Simulation summary

We ran DFT-PBEsol on Pt₂CoMn₅ (No. 139) (remark: doubtful) and found that its volume is 11.9 Å³ per atom.

We ran DFT-PBEsol on AuNb (No. 129) and found that its theoretical band gap is 0.00 eV.

When SrLaPS (R3m) is calculated with HISS+SOC, the theoretical band gap is 1.75 eV.

When Al₂InP₃ (No. 119) is calculated with PET-OMAD-S (machine-learned potential), the elastic constant C44 is 46.66 GPa, the Poisson's ratio (Hill average) is 0.296, the Vickers hardness (empirical estimate) is 5.458 GPa, the longitudinal speed of sound in a polycrystal is 6.152 km/s, the transverse speed of sound in a polycrystal is 3.312 km/s and the elastic Debye temperature is 393.0 K.

When Ag₅Sr (No. 216) (pressure: 1 GPa) is calculated with DFT-r2SCAN, the volume is 20.6 Å³ per atom. In experiments on Ag5Sr (P6/mmm) at ambient pressure, the volume is 21.47 Å³/atom (diffraction).

When Pd₂CaAs₃P (No. 44) is calculated with DFT-r2SCAN, the density of states within about 0.4 eV of the Fermi level is 0.248 states/eV per atom and the highest zone-centre vibration of the computed cell is 403.9 cm⁻¹.

We ran DFT (LDA) on BVO₄ (No. 141) and found that its lowest optical phonon at the zone centre (negative if imaginary) is 131.4 cm⁻¹.

We ran rVV10 on SnTi₂N (No. 166) (lattice parameters set to Ti₂GeN values) and found that its density of states within about 0.2 eV of the Fermi level is 0.823 states/eV per atom and its mean Fermi velocity is 3.381 10⁵ m/s.

When Sn₂Pb₂SeS₂Te (No. 8) is calculated with DFT-PBEsol, the energy of formation is -0.45 eV per atom.

When HgZn₂AsI₃ (No. 6) ((010) biaxial strain, ε = +0.8%) is calculated with DFT-r2SCAN (remark: without LO-TO splitting), the top optical phonon is 253 cm⁻¹.

When TlNaSe₂S (No. 8) is calculated with DFT-HSE06, the volume is 29.5 Å³ per atom.

When La₃ZnO (No. 221) is calculated with DFT-HSE06, the bulk modulus is 64 GPa.